With DFT (PBEsol), we obtain for LiBi in P4/mmm an atomic volume of 23.1 Å³ per atom. In the lab, unstrained SiO2 (P3221) shows a volume of 13.03 Å³/atom (diffraction). With r2SCAN meta-GGA, we obtain for beta-cristobalite SiO2 in I-42d (-1.5% biaxial strain in the (001) plane) an atomic volume of 14.7 Å³ per atom. With r2SCAN meta-GGA, we obtain for Si3 Sn1 in P-4m2 (biaxially strained by +1.5% in the (001) plane) a lattice parameter along the a axis of 4.093 Å, a length of lattice vector c of 5.686 Å, a density of 3.538 g/cc, an average nearest-neighbor distance ⟨d_NN⟩ of 2.455 Å, a minimum first-shell distance around Si of 2.415 Å and a distance from silicon to the furthest atom in its first coordination sphere of 2.574 Å. Measurements on unstrained CoSi2 (fluorite, Fm-3m) find a resistivity of 15 μΩ cm (298 K, approximate). With r2SCAN meta-GGA, we obtain for fluorite-type cobalt disilicide in Fm-3m (uniaxially strained by -2% along [001]) an intrinsic resistivity at 300 K of 8.9 micro-ohm cm. Experiment gives MgO (Fm-3m) an electron mobility of 10 cm²/(V s). Calculations on B1 magnesia with PBEsol on HSE06 bands with spin–orbit coupling yield a directionally averaged electron mobility at room temperature of 295.2 cm²/Vs. Calculations on Cd1 Ge2 Mg1 O6 in R3 with DFT-LDA yield an effective mass of electrons of 0.28 m₀. As measured, unstrained NiAl (CsCl structure, Pm-3m) has a band gap of 0 eV (metallic, no gap). Calculations on NiAl (nickel monoaluminide) in P4/mmm (constrained to the NiZn lattice) with DFT (PBEsol) yield a theoretical bandgap energy of 0.00 eV. When TiAl (L1_0, P4/mmm) at ambient pressure is measured, the Young's modulus is 173 GPa (298 K). When TiAl (γ, P4/mmm) at ambient pressure is measured, the shear modulus is 70.1 GPa. Calculations on gamma-TiAl in P4/mmm (at 8 GPa) with PET-OMAD-S (machine-learned potential) yield a Voigt–Reuss–Hill shear modulus of 71.97 GPa, a Hill-averaged Young's modulus of 183.5 GPa, a C11 of 212.7 GPa, a C12 of 78.38 GPa, a C13 of 111.5 GPa and a C33 of 197.8 GPa.